Within DFT (LDA), RuHfK2O6 in Fm-3m, #225 is found to have a net magnetic moment of 0.00 μB/atom.
Within PBEsol+SOC, ZnFe6Si in P4/mmm, #123 is found to have a net magnetic moment of 1.43 μB/atom.
MnSi4 in I4/mmm, #139 was studied in HSE12, where its net magnetic moment equals 0.39 μB/atom.
Within MS2, CuRh in R-3m, #166 (at the lattice parameters of PtCu) is found to have a net magnetic moment of 0.19 μB/atom.
Cu3Rh2 in I4/mmm, #139 (pressure: 8 GPa) was studied in optB88-vdW (remark: doubtful), where its net magnetic moment equals 0.10 μB/atom.
CsNaMoCl6 in P312 (-2.4% biaxial strain in the (0001) plane) was studied in DFT (LDA), where its net magnetic moment equals 0.22 μB/atom.
Fe6In5Pb in Immm was studied in DFT-r2SCAN, where its net magnetic moment equals 1.20 μB/atom.
TiWS3Te in P3m1, #156 was studied in HSE06+D3(BJ), where its net magnetic moment equals 0.02 μB/atom.
Au8MnCu3 in C2/m was studied in HISS, where its net magnetic moment equals 0.40 μB/atom.
Within WC, Co6SiGe in Fm-3m, #225 is found to have a net magnetic moment of 0.71 μB/atom.
VSrO2 in R-3m, #166 (at the lattice parameters of CaVO2) was studied in DFT-PBEsol, where its net magnetic moment equals 0.60 μB/atom.
CrCl3 in R-3c, #167 (at the lattice parameters of MoCl3) was studied in mTASK, where its net magnetic moment equals 0.00 μB/atom. As measured, unstrained CrCl3 (rhombohedral low-temperature phase, R-3) has a saturation moment per atom of 0.75 μB (in a saturating field, 2 K, magnetization).
spinel Ni2GeO4 ((001) biaxial strain, ε = +2%) was studied in PBEsol+SOC, where its net magnetic moment equals 0.57 μB/atom.
RuNaF6 in R-3, #148 ((0001) biaxial strain, ε = -0.5%) was studied in r2SCAN+rVV10, where its net magnetic moment equals 0.38 μB/atom.
Within HISS, MnCuYGe2 in I-4m2, #119 (under uniaxial strain of -0.75% in the [110] direction) is found to have a net magnetic moment of 0.81 μB/atom.
Within PBEsol+U, CrF3 in R-3c is found to have a net magnetic moment of 0.75 μB/atom.
Within r2SCAN0, NdCsS2 in R-3m, #166 is found to have a net magnetic moment of 0.75 μB/atom.
Within r2SCAN+rVV10, Pd3Rh in I4/mmm, #139 is found to have a net magnetic moment of 0.00 μB/atom.
La2CoNiO6 in R-3 was studied in optB88-vdW, where its net magnetic moment equals 0.22 μB/atom.
NiCoB in Fmmm, #69 was studied in r2SCAN+rVV10, where its net magnetic moment equals 0.48 μB/atom.
Within r2SCAN+SOC, Ni3Co in I4/mmm, #139 is found to have a net magnetic moment of 0.98 μB/atom. In the lab, Co0.25Ni0.75 (alloy, fcc, Fm-3m) shows a saturation moment per atom of 0.876 μB (298 K).
Within r2SCAN+rVV10, MnSnBa2O6 in Fm-3m, #225 (remark: not the ground state) is found to have a net magnetic moment of 0.30 μB/atom.
FeSi in P6/mmm, #191 (at the lattice parameters of FeGe) was studied in r2SCAN+rVV10, where its net magnetic moment equals 1.04 μB/atom. In experiments on unstrained FeSi (phase not stated), the saturation moment per atom is 0.1 μB (5 K, disordered alloy, per Fe atom, magnetisation measurements).
MnS2 in R-3m, #166 ((0001) biaxial strain, ε = +2.4%) was studied in optB88-vdW, where its net magnetic moment equals 1.00 μB/atom.